DFT results

[HSE06 hybrid DFT] Cs2Zn10P3Br13 (space group Cm): calculated energy band gap = 3.24 eV
[HSE06 hybrid DFT] MoPbBa2O6 (space group R3, rhombohedral): calculated energy band gap = 2.31 eV
[HSE06 hybrid DFT] WCd2S4Br2 (space group Cm, monoclinic): calculated energy band gap = 2.14 eV
[HSE06 hybrid DFT] CuBiSe2 (space group R-3m, rhombohedral): calculated energy band gap = 0.59 eV
[an optimally tuned hybrid with spin-orbit coupling] Nb2SrLi2O7 (space group I4/mmm, tetragonal): calculated energy band gap = 3.44 eV
[HSE06 hybrid DFT] Li2ZrN2 (space group P-3m1): calculated energy band gap = 2.77 eV
[r2SCAN+rVV10] PdAs (space group P6_3/mmc, hexagonal): calculated energy band gap = 0.00 eV
[vdW-DF-cx] AuPt3Li4H4 (space group P4/mmm, tetragonal): calculated energy band gap = 0.00 eV
[HSE06 hybrid DFT] KHgBr (space group P4/nmm): calculated energy band gap = 4.19 eV
[HSE06 hybrid DFT] SiS4 (space group I-42d, tetragonal): calculated energy band gap = 2.93 eV
[HSE06 hybrid DFT] Cu3VO4 (space group I-42m): calculated energy band gap = 1.82 eV; vs expt.: optical gap 1.17 eV (roughly, at an unstated temperature, by diffuse reflectance, on a powder)
[r2SCAN meta-GGA] pyrite-type OsTe2: calculated energy band gap = 0.00 eV